{"compound": "ReWS₃Se", "space_group": "No. 156", "method": "PET-OMat-S (machine-learned potential)", "remark": "doubtful: it includes the strain energy of another functional's geometry", "E_form [eV/atom]": -0.45}
{"compound": "zirconia", "space_group": "No. 60", "experiment": "ZrO2 (P21/c): volume = 11.74 Å³/atom (diffraction)", "method": "DFT (PBEsol)", "atomic volume [Å^3/atom]": 12.2}